Computed values

According to PBE+D3(BJ), PtSnS₂Se₂ (Pm) has a volume of 21.4 Å³ per atom.

According to MACE-MPA-0 (machine-learned potential), Cu2GaInO4 (P-3m1) has a bulk modulus of 129 GPa.

At the PBEsol level, InMo₄Se₈ (F4̄3m) (+1.5% uniaxial strain along [110]) shows a density of 6.925 g/cm³, a mean distance to the nearest neighbour of 2.491 Å, a shortest distance from In to its first shell of neighbours of 2.534 Å and a longest distance from In to its first shell of neighbours of 2.536 Å.

According to r2SCAN, Ti₂ZrPb₃O₉ (P4mm) (remark: doubtful: it relaxed to a cell whose proportions differ from the given one's by over 8%) has a calculated smallest direct gap of 2.622 eV.

At the PBE level, B20 NiSi (P213) (+1.6% biaxial strain in the (001) plane, other dimensions held) shows a mean distance to the nearest neighbour of 2.386 Å, a shortest distance from Ni to its first shell of neighbours of 2.386 Å and a longest distance from Ni to its first shell of neighbours of 2.491 Å.

According to PBE, SnTiSi₂O₈ (Pmmm) has a mean electron effective mass of 0.67 electron masses.

According to PBE, SnZnO₃ (R32) has a lowest optical phonon at the zone centre (negative if imaginary) of 84.94 cm⁻¹.

At the PBEsol level, BaY2Zr (P-6m2) shows a lattice constant a of 3.530 Å, a lattice constant c of 11.80 Å, a density of 5.296 g/cm³ and a mean distance to the nearest neighbour of 3.328 Å.

At the PBE level, Al₂GaP₃ (P3m1) shows a formation energy of -0.56 eV per atom.

At the MACE-MPA-0 (machine-learned potential) level, Mn2PAs (Pmn21) (-1.5% biaxial strain in the (001) plane) shows an energy relative to the unstrained cell of 4.119 meV/atom and a mean in-plane stress, positive in tension of -3.513 GPa.

At the PET-OMat-S (machine-learned potential) level, Ga5PAs4 (R3m) shows an elastic constant C44 of 35.47 GPa, a Poisson's ratio (Hill average) of 0.237, a Vickers hardness (empirical estimate) of 6.026 GPa, a longitudinal speed of sound in a polycrystal of 4.881 km/s, a transverse speed of sound in a polycrystal of 2.866 km/s and an elastic Debye temperature of 331.6 K.

According to PET-OMat-S (machine-learned potential), MnGe4Se2Te3 (I4mm) has a lowest optical phonon at the zone centre (negative if imaginary) of -97.08 cm⁻¹.

According to PBEsol+D3(BJ), Rb₄Si₂GeCS₂ (Cm) has a calculated band gap of 1.14 eV.

According to r2SCAN, Be₃HgS₄ (Pm) (at 4.5 GPa) has a hole mass (harmonic mean over directions) of 0.633 m_e.

At the PBE level, Mn2Co2N (Cmmm) (+1.5% uniaxial strain along [100], other dimensions held) shows a density of states within about 0.2 eV of the Fermi level of 0.742 states/eV per atom, a largest spin moment on one atom of 2.541 μB, an energy relative to the unstrained cell of 1.869 meV/atom and a uniaxial stress, positive in tension of 3.989 GPa.

At the MACE-MPA-0 (machine-learned potential) level, In₄PAs₃ (R3m) (-1.2% uniaxial strain along [11-20]) shows an energy relative to the unstrained cell of 0.818 meV/atom and a uniaxial stress, positive in tension of -0.756 GPa.

According to PBEsol, B3 AlAs has a hole mass (harmonic mean over directions) of 0.230 m_e.

At the PBE level, AlGa3N4 (P3m1) shows a formation energy of -0.63 eV per atom.

At the PBE+D3(BJ) level, HfTe₂ (P3̄m1) (at 8 GPa) shows a volume of 24.4 Å³ per atom.

At the PBE+D3(BJ) level, gamma-CuCl (-0.75% biaxial strain in the (110) plane) (remark: without LO-TO splitting) shows a highest zone-center phonon frequency of 175 cm⁻¹. Experimentally, unstrained CuCl (F-43m) has a highest zone-centre phonon of 166 cm⁻¹ (4.2 K, inelastic neutron scattering).

At the PBEsol level, Au₂Ga₂SbBi₃ (Pm) (remark: doubtful) shows a density of states within about 0.2 eV of the Fermi level of 0.390 states/eV per atom.

According to PET-OMat-S (machine-learned potential), Ni4GeSi3 (Pm) has a shear modulus (Hill average) of 59.69 GPa, a Young's modulus (Hill average) of 158.8 GPa, a Poisson's ratio (Hill average) of 0.330, a longitudinal speed of sound in a polycrystal of 6.015 km/s, a transverse speed of sound in a polycrystal of 3.029 km/s and an elastic Debye temperature of 435.8 K.

According to PET-OMAD-S (machine-learned potential), Al₃Ga₂In₂Sb₇ (I4̄m2) has an elastic constant C44 of 31.49 GPa, a Poisson's ratio (Hill average) of 0.276, a Vickers hardness (empirical estimate) of 3.690 GPa, a longitudinal speed of sound in a polycrystal of 3.940 km/s, a transverse speed of sound in a polycrystal of 2.193 km/s and an elastic Debye temperature of 233.0 K.

According to PBEsol, GeSi3O8 (Pmm2) has a formation energy of -2.50 eV per atom.